Simulation summary

We ran PBEsol on Hf$_4$AuC$_2$P (P$\bar{6}$m2) and found that its elastic stiffness coefficient c$_{33}$ is 318.8 GPa, its elastic stiffness coefficient c$_{44}$ is 80.95 GPa, its Poisson's ratio (Hill) is 0.294, its longitudinal wave speed c$_L$ in a polycrystal is 4.796 km/s, its transverse acoustic velocity v$_T$ in polycrystalline form is 2.589 km/s and its Debye temperature (elastic) is 345.9 K.
We ran B3PW91 on Al$_3$NP$_2$ (P3m1) and found that its calculated energy band gap is 1.34 eV.
When CaCdO2 (R-3m) is calculated with PBEsol, the ΔE$_f$ is -2.08 eV/atom.
When Li2Ba2ZrS5 (C2/m) (+0.5% biaxial strain in the (001) plane) is calculated with HSE06, the calculated energy band gap is 1.91 eV.
As measured, BiInO3 (Pna21) has a volume of 13.99 Å³/atom (diffraction). When bismuth indate (Pmc2$_1$) is calculated with HSE06, the cell volume per atom is 15.5 Å³/atom.
We ran HSE06 on thallium bismuth sulfide (R3m) (fixed TlBiSe$_2$ cell) (remark: without LO-TO splitting) and found that its highest Γ-point phonon frequency is 232 cm-1.
We ran HSE06 on Cd$_3$ZnSeTe$_3$ (R3m) ((10$\bar{1}$0) biaxial strain, ε = -0.75%) (remark: without LO-TO splitting) and found that its highest Γ-point phonon frequency is 214 cm-1.
We ran rVV10 on Ni$_2$ZnGe (P4/mmm) and found that its ΔE$_f$ is -0.17 eV/atom.
We ran PBEsol on HfMoCN (P31m) and found that its electrical resistivity at 300 K is 105.9 micro-ohm cm.
When VIr2Zn (P4/mmm) (-2% biaxial strain in the (001) plane) is calculated with PBEsol+DMFT, the calculated energy band gap is 0.00 eV.
We ran HSE06 on ZrInAl$_2$ (P4/mmm) and found that its ΔE$_f$ is -0.38 eV/atom.
When RbCsGaF$_5$ (Pmmm) is calculated with PET-MAD-S 1.6 (machine-learned potential), the ΔE$_f$ is -3.07 eV/atom.
We ran PET-OMAD-S (machine-learned potential) on Zn$_2$HgAsI$_3$ (Pm) ((010) biaxial strain, ε = +0.8%) and found that its cell volume per atom is 33.8 Å³/atom.
We ran r²SCAN on Pt$_2$In$_2$B (Immm) and found that its mean density of states in a window of roughly ±0.2 eV centred on E$_F$ is 0.292 states/eV per atom.
When MgRuO$_4$F (C2/m) is calculated with SevenNet-l3i5 (machine-learned potential), the cell volume per atom is 16.5 Å³/atom.
When Rh$_3$Cu (P4/mmm) is calculated with HSE06, the mean density of states in a window of roughly ±0.2 eV centred on E$_F$ is 0.636 states/eV per atom.
When PdSn$_2$ (Fm$\bar{3}$m) is calculated with LDA (remark: without LO-TO splitting), the highest Γ-point phonon frequency is 145 cm-1.
When Ga$_2$AlB$_2$Sb$_5$ (Cm) is calculated with r²SCAN+D3(BJ), the cell volume per atom is 23.9 Å³/atom.
We ran PBEsol on ordered Na$_{0.75}$Li$_{1.25}$Te (P$\bar{4}$3m) and found that its longitudinal wave speed c$_L$ in a polycrystal is 3.463 km/s, its transverse acoustic velocity v$_T$ in polycrystalline form is 1.857 km/s and its Debye temperature (elastic) is 208.0 K.
When CdInGaSe$_2$Te$_2$ (C2) (uniaxial strain ε = -2.4% along [001]) is calculated with HSE06, the calculated energy band gap is 1.74 eV.
In experiments on unstrained SiC (R3m), the volume is 10.36 Å³/atom (diffraction). We ran SCAN+rVV10 on 4H-silicon carbide (P6$_3$mc) ((0001) biaxial strain, ε = -1.2%) and found that its cell volume per atom is 10.1 Å³/atom.
When InAgSe2 (chalcopyrite, I-42d) is measured, the bulk modulus is 42 GPa. When InAgSe$_2$ (P2/m) is calculated with PET-OMat-S (machine-learned potential), the K$_0$ is 40 GPa.
We ran LDA on CaSn2Sb (P4/mmm) and found that its cell volume per atom is 25.4 Å³/atom.
We ran SevenNet-0 (machine-learned potential) on Mg$_2$HgZn$_5$Se$_8$ (P3m1) (+3% strain along [11$\bar{2}$0], no Poisson relaxation) and found that its strain energy E$_s$ is 5.094 meV per atom and its uniaxial stress (tension positive) is 2.134 GPa.
We ran PBEsol on Ba$_2$AuAl$_7$ (P$\bar{4}$m2) and found that its K$_0$ is 60 GPa.
We ran LDA on CsRbLi$_3$Br$_5$ (Cm) and found that its calculated energy band gap is 4.32 eV.
As measured, GaTe (monoclinic layered, C2/m) has a highest zone-centre phonon of 280 cm⁻¹ (300 K, Raman spectroscopy). When NaCl-type gallium telluride is calculated with r²SCAN (remark: without LO-TO splitting), the highest Γ-point phonon frequency is 68 cm-1.
When AgVGe (P4/nmm) is calculated with r²SCAN+D3(BJ)-ATM, the mean density of states in a window of roughly ±0.2 eV centred on E$_F$ is 0.820 states/eV per atom.
We ran PET-MAD-S 1.6+D3(BJ) (machine-learned potential) on ordered BaSe$_{0.75}$Te$_{0.25}$ (I4/mmm) (uniaxial strain ε = +1% along [110]) and found that its strain energy E$_s$ is 0.643 meV per atom and its uniaxial stress (tension positive) is 0.520 GPa.
We ran SevenNet-l3i5 (machine-learned potential) on Mg$_3$Ir$_2$PdIn$_3$ (P$\bar{6}$2m) and found that its K$_0$ is 107 GPa.
When YCuS$_2$ (P2/m) is calculated with r²SCAN+D3(BJ), the hole effective mass m$_h$* harmonically averaged over directions is 0.538 m_e.
When CdGaAlSTe$_2$Se (P1) is calculated with PBEsol, the mean high-frequency relative permittivity is 7.944 and the mean long-wavelength refractive index is 2.818.